| Compound | Space group | System | experimental value | Theory | Remark | Result |
|---|---|---|---|---|---|---|
| Zn₂AgCuRb₂Se₄ | C2/m | -1.6% [100] uniaxial strain | - | WC | - | calculated energy band gap 1.53 eV |
| AlGaCaSe₂S₂ | P2₁ | under biaxial strain of -0.8% in the (010) plane | - | r²SCAN | - | E_strain 1.136 meV/atom; avg. in-plane stress (+ = tension) -0.933 GPa |
| GaTa₂C | R3̄m | - | - | PET-MAD-S 1.6 (machine-learned potential) | - | atomic volume 14.2 Å³ per atom |
| WHf₂Zr | P4/mmm | - | - | GGA-PBEsol | doubtful | ρ_ab (phonon-limited, 300 K) 44.51 uOhm cm; ρ_ph(300 K) along c 92.28 uOhm cm; electron-phonon coupling constant λ 1.781; electron mean free path at 300 K 1.379 nm |
| NbB₃ | R3̄m | - | - | r²SCAN+SOC | - | calculated energy band gap 0.00 eV |
| MgCu2SiSeTe3 | Cm | +1.5% biaxial strain in the (001) plane | - | HSE | - | atomic volume 26.8 Å³ per atom |
| HfTaSi₂P₂ | P4mm | using the TaNbSi₂P₂ cell parameters | - | vdW-DF-cx | - | electronic DOS in a window of about ±0.2 eV centered on the Fermi energy 0.200 states/eV per atom |
| MgBa₃O₄ | Pm3̄m | - | - | GGA-PBEsol | - | E_f -2.33 eV atom⁻¹ |
| sinoite (Si₂N₂O) | - | -1.5% [001] uniaxial strain | unstrained Si2N2O (Cmc21): volume 11.70 Å³/atom (diffraction) | r²SCAN | - | atomic volume 11.7 Å³ per atom |
| CuAg3Zn4 | P4/mmm | - | - | HISS+SOC | - | calculated energy band gap 0.00 eV |
| Ca₃SiO₅ | P4̄3m | - | Ca3SiO5 (hatrurite, R3m): formation enthalpy -2929 kJ/mol, or -3.3732 eV/atom (298 K) | r²SCAN | - | E_f -3.20 eV atom⁻¹ |
| AlGa₃SbAs₃ | Amm2 | - | - | mBEEF | - | E_f -0.37 eV atom⁻¹ |
| Zn₂AgPd | Fm3̄m | - | - | PET-OMAD-S (machine-learned potential) | without LO-TO splitting | maximum zone-center phonon frequency (no LO-TO splitting) 182 cm^-1 |
| ZrY₂Mg₃ | P4/mmm | - | - | r²SCAN | - | E_f -0.04 eV atom⁻¹ |
| Cd₃BeS₄ | P4̄3m | - | - | r²SCAN | - | ω_max(Γ) of the simulation cell 453.6 cm^-1; mixing enthalpy with respect to F4̄3m CdS and F4̄3m BeS 48.87 meV/atom |
| Rb₃ClBr₂ | Immm | - | - | r²SCAN+D3(BJ)-ATM | - | calculated energy band gap 5.05 eV |
| MoW₃S₄O₄ | Pm | - | - | r²SCAN+D3(BJ) | - | directionally averaged hole effective mass (harmonic mean) 0.533 mₑ; ω_max(Γ) of the simulation cell 642.9 cm^-1; mixing enthalpy with respect to Pmm2 W₃MoS₈ and Pmm2 W₃MoO₈ 50.24 meV/atom |
| GeS2 | P3121 | +1.5% biaxial strain in the (0001) plane | unstrained GeS2 (amorphous): optical gap 3.2 eV (298 K, approximate) | HISS | - | calculated energy band gap 3.62 eV |
| Mg2BrI3 | Pm | - | - | LDA | - | incompressibility 19 GPa |
| In2Al3As3P2 | Imm2 | - | - | SevenNet-0 (machine-learned potential) | - | incompressibility 65 GPa |
| LaIrSn3 | I4mm | - | - | PET-OMAD-S (machine-learned potential) | - | lowest zone-center optical phonon frequency (negative if imaginary) 48.65 cm^-1 |
| BeSrAsH | P3m1 | - | - | evGW0@PBEsol | - | calculated energy band gap 2.40 eV |
| InScN₂ | I4₁/amd | under biaxial strain of +1.5% in the (001) plane | - | PBEsol on HSE06 bands + spin-orbit coupling | - | μ_n (directional avg., T = 300 K) 663.9 cm² V⁻¹ s⁻¹; mean mobility of electrons parallel to the strained plane at T = 300 K 516.4 cm² V⁻¹ s⁻¹; 300 K electron mobility, perpendicular to the plane of strain 959.0 cm² V⁻¹ s⁻¹; directionally averaged hole mobility at 300 K 76.67 cm² V⁻¹ s⁻¹ |
| AgLaTe₂ | P2₁2₁2₁ | - | - | r²SCAN | - | directionally averaged hole effective mass (harmonic mean) 0.559 mₑ; ω_max(Γ) of the simulation cell 167.2 cm^-1 |
| BiSAt | P21/m | - | - | PET-MAD-S 1.6 (machine-learned potential) | doubtful: it relaxed to a cell whose proportions differ from the given one's by over 8% | E_f -0.50 eV atom⁻¹ |
| HgCd₂MgTe₄ | P2/m | - | - | GGA-PBEsol | - | atomic volume 26.9 Å³ per atom |
| Mn₆V₃NbTa₂ | Cmmm | +3% (010) biaxial strain, out-of-plane dimension fixed | - | mBEEF | - | electronic DOS in a window of about ±0.4 eV centered on the Fermi energy 0.374 states/eV per atom |
| RuLiF₆ | R3̄ | - | - | r²SCAN | doubtful | atomic volume 12.3 Å³ per atom |
| In₂Sc₂N | R3̄m | - | - | rVV10 | doubtful: it includes the strain energy of another functional's geometry | E_f -0.93 eV atom⁻¹ |
| LiScBaSSe₂ | Cmcm | under biaxial strain of -1% in the (100) plane | - | HISS | - | atomic volume 23.0 Å³ per atom |
| Zn₂Ag₂MgSr | P3̄m1 | - | - | r²SCAN | without LO-TO splitting | maximum zone-center phonon frequency (no LO-TO splitting) 211 cm^-1 |
| Ag₂Sb₂O₇ | C2/m | - | - | r²SCAN | without LO-TO splitting | maximum zone-center phonon frequency (no LO-TO splitting) 810 cm^-1 |